PET-OMat-S (machine-learned potential) run on ordered CaAl1.5Ga2.5 (No. 38), +2% (010) biaxial strain finished: atomic volume = 21.6 Å^3/atom
HSE06+D3 run on C10H12O8 (No. 2), under 1 GPa finished: atomic volume = 9.0 Å^3/atom; vs experiment: C10H12O8 (P-1) at ambient pressure: volume 9.75 Å³/atom (110 K, diffraction)
MACE-MPA-0 (machine-learned potential) run on Zr2NiPt (No. 26) finished: atomic volume = 18.2 Å^3/atom
MS-B86bl run on cubic rubidium cadmium fluoride (No. 221) finished: strong optical absorption onset E_onset at 10 μm⁻¹ = 5.505 eV, optical reflectance for 589 nm light = 4.200 %, real part of the complex refractive index at 589 nm = 1.516, absorption index k at 589 nm = 0.000, real part of the complex refractive index at 193 nm = 1.751, absorption index k at 193 nm = 0.408